Calculated properties

crystal  symmetry  case  functional  remark  result  experiment
Heusler MnCo2Si  Fm-3m  Au substituting for Co (Au_{Co}), substitution level 1/16  GGA-PBEsol  -  DOS near E_F (about ±0.4 eV) 0.456 states/eV per atom; spin polarization near the Fermi level 15.92 %; net spin magnetisation per cell 41.61 μB; maximum spin magnetic moment on a single atom 3.054 μB  -
AuAg4  -  (001) film, ~10 Å slab cut parallel to {100} of the cubic parent structure, with Li occupying the outermost Ag sites  mBEEF  -  electron work function 2.93 eV  -
Pd5Se4  P2_1/c  S substituting for Se (S_{Se}) (site 1 of 2), substitution level 1/16  HSE06  -  DOS near E_F (about ±0.4 eV) 0.344 states/eV per atom  -
lanthanum monoantimonide  P4/mmm  -  optB86b-vdW  -  atomic volume 29.7 A^3/atom  LaSb (Fm-3m): volume = 34.17 Å³/atom (diffraction)
YAu2Al3  P6/mmm  neutral interstitial Au (Au_{i}), 54-atom supercell  r²SCAN  doubtful  DOS near E_F (about ±0.4 eV) 0.254 states/eV per atom  -
NiHfAs2  -  (001) film, approximately 13 Å thick, indexed in the ordered unit cell, with Sb on the outermost As sites  HSE06  -  theoretical E_gap 0.00 eV  -
Ta4MoSe10  Cm  Bi substituting for Ta (Bi_{Ta}) (site 3 of 4), substitution level 1/12  r2SCAN+D3(BJ)  -  lattice parameter a 5.992 Å; unit cell dimension b 3.459 Å; unit cell dimension c 32.22 Å; doped-site bond distance d_avg, averaged over the 6 nearest neighbours 2.843 Å; volume change per atom 2.459 %  -
CsRbTe3(110)  Cmc2_1  film thickness 20.5 Å  HSE06  -  E_vac − E_CBM 2.93 eV  -
IrNiSn4(101)  P4/mmm  film thickness 3.6 Å  r²SCAN  -  surface energy σ 0.81 J m⁻²  -
weberite (Na2MgAlF7)  -  -  GW (G0W0 from r2SCAN)  -  theoretical widest band gap in the vicinity of the Fermi level 11.62 eV; theoretical energy of the lowest unoccupied state relative to the highest occupied state 11.62 eV  -
W4Rh5Zn(110)  P4/mmm  film thickness 5.8 Å  GGA-PBEsol  -  theoretical E_gap 0.00 eV  -
Ni2InSn2  -  (100) film, about 9 Å thick ({100} on the underlying tetragonal axes)  r²SCAN  -  DOS near E_F (about ±0.2 eV) 0.428 states/eV per atom  -
FeIn2Se4  I-42m  -  r²SCAN  -  lattice parameter a 5.812 Å; unit cell dimension c 11.57 Å  -
ThCuAsO(100)  P4/nmm  film thickness 5.9 Å  SG4  -  electron work function 3.23 eV  -
Cs2NaNbOF5  I4mm  neutral Na interstitial, 30-atom cell, from the pure elements  GGA-PBEsol  -  ΔE_f 1.90 eV  -
Pd2NiTe2  Ibam  (010) surface, 5.6 Å film  PBEsol+DMFT  -  maximum PM-phase persistent d-shell moment 0.108 μB; largest instantaneous d-shell magnetic moment 1.006 μB; quasi-particle mass in units of the bare band mass 1.207  -
211 MAX phase vanadium aluminium carbide  -  Cu substituting for vanadium (Cu_{V}), substitution level 1/16  r²SCAN  -  DOS near E_F (about ±0.4 eV) 0.530 states/eV per atom  -
Mn3Ge(311)  Pm-3m  film thickness 5.4 Å  PET-OMat-S (machine-learned potential)  -  surface energy σ 2.08 J m⁻²  -
CsSiTe3  Cc  Bi substituting for Si (site 1 of 2), 1 in 8  HSE06  -  theoretical widest band gap in the vicinity of the Fermi level 0.761 eV; theoretical energy of the lowest unoccupied state relative to the highest occupied state 0.000 eV  -
CaAg6Al6  C2/m  neutral Ag vacancy (V_{Ag}) (site 2 of 3), 26-atom supercell  r²SCAN  -  DOS near E_F (about ±0.4 eV) 0.281 states/eV per atom  -
niobium(IV) telluride  P-6m2  sheet, 3 layers thick  rVV10  -  electron work function 5.25 eV  -
RuSn2  I4/mcm  Os substituting for Ru (Os_{Ru}), Os doping level: 12.5%  HSE06  -  DOS near E_F (about ±0.4 eV) 0.450 states/eV per atom  -
CuFeSb  -  (100) film, thickness ~8 Å, Ag replacing the outermost Cu atoms  r²SCAN  -  theoretical E_gap 0.00 eV  -
La2CoNiO6  R-3  -  vdW-DF-cx  -  magnetic moment 0.25 μ_B/atom  -
BaMnP2Se8(10-10)  P-3  film thickness 15.8 Å  r2SCAN+rVV10  -  maximum spin magnetic moment on a single atom 3.500 μB  -
TiIrCuAl  F-43m  (110) surface, 6.4 Å film  HISS+SOC  doubtful: it includes the strain energy of another functional's geometry  surface energy σ 2.00 J m⁻²  -
K2SCl4Br2(101)  I4/m  film thickness 5.7 Å  PBEsol+D3(BJ)  -  E_vac − E_VBM 6.48 eV  -
plutonium telluride(110)  Fm-3m  film thickness 6.5 Å  GGA-PBEsol  -  electron work function 3.04 eV  -
IrIn5  I4/mcm  (100) surface, 10.6 Å film  r²SCAN  -  electron work function 4.09 eV  -
ZrNb2WN4(11-20)  P3m1  film thickness 4.5 Å  PET-OMAD-S (machine-learned potential)  -  surface energy σ 2.25 J m⁻²  -
In3AlSb4  Cm  Si substituting for Sb (Si_{Sb}) (site 7 of 8), substitution level 1/16  GGA-PBEsol  -  theoretical energy of the lowest unoccupied state relative to the highest occupied state 0.000 eV  -
Sn3Si3N8  C2  neutral N vacancy (V_{N}) (site 1 of 4), 28-atom supercell  GGA-PBEsol  -  net spin magnetisation per cell 0.917 μB; maximum spin magnetic moment on a single atom 0.135 μB  -